Simulation summary

GGA-PBE predicts that Sr₂PtPd₃As₄ (space group Cm) (+2.4% biaxial strain parallel to (001)) has a density of states within about 0.2 eV of the Fermi energy of 0.441 states/eV per atom, an E_strain of 10.07 meV atom⁻¹ and a mean in-plane stress σ_∥ (positive = tensile) of 3.126 GPa. r²SCAN gives TiCoCuAl (space group P4mm) a density of states within about 0.2 eV of the Fermi energy of 0.642 states/eV per atom and an avg. Fermi velocity v_F of 3.092 10⁵ m/s. AM05 gives RuVO4 (space group Cmmm) (on the lattice of RuNbO4) a density of states within about 0.2 eV of the Fermi energy of 0.903 states/eV per atom, a DOS spin polarization near E_F of 35.14 % and a maximum site-projected spin moment of 0.631 μB. GGA-PBE gives Sn (space group Ia3̄) (P = 2.5 GPa) a density of states within about 0.2 eV of the Fermi energy of 0.281 states/eV per atom. PW91 predicts that Li₂RhGa (space group F4̄3m) has a density of states within about 0.2 eV of the Fermi energy of 0.339 states/eV per atom and an avg. Fermi velocity v_F of 7.626 10⁵ m/s. GGA-PBE gives MnPC (space group Pmm2) (on the lattice of RePC) a density of states within about 0.2 eV of the Fermi energy of 0.393 states/eV per atom, a DOS spin polarization near E_F of -43.48 % and a maximum site-projected spin moment of 3.173 μB. GGA-PBE predicts that TiYAl₂O₆ (space group P4/mmm) has a density of states within about 0.2 eV of the Fermi energy of 0.231 states/eV per atom, a DOS spin polarization near E_F of 99.90 % and a maximum site-projected spin moment of 0.954 μB. GGA-PBE gives Cd₂Sn₂C₃ (space group R3m) a density of states within about 0.2 eV of the Fermi energy of 0.205 states/eV per atom. GGA-PBE gives V₂H (space group C2/m) a density of states within about 0.2 eV of the Fermi energy of 0.739 states/eV per atom and an avg. Fermi velocity v_F of 3.346 10⁵ m/s. GGA-PBEsol predicts that V₃Mn₃Sn₂ (space group Pm) (uniaxially strained by +1% along [010]) (remark: doubtful) has a density of states within about 0.2 eV of the Fermi energy of 0.807 states/eV per atom, a DOS spin polarization near E_F of 8.26 %, a maximum site-projected spin moment of 1.683 μB, an E_strain of 0.853 meV atom⁻¹ and a uniaxial tensile stress (negative in compression) of 1.915 GPa. GGA-PBE gives MnAs (space group P6₃/mmc) (initial space group P63/mmc) a density of states within about 0.2 eV of the Fermi energy of 0.707 states/eV per atom, an avg. Fermi velocity v_F of 3.357 10⁵ m/s, a DOS spin polarization near E_F of -15.91 % and a maximum site-projected spin moment of 2.458 μB. Experiment gives it an ordered moment of 3.3 μB (for Mn, 4 K, neutron diffraction). revPBE predicts that InGaSe₃ (space group R3c) (remark: doubtful) has a density of states within about 0.2 eV of the Fermi energy of 0.040 states/eV per atom.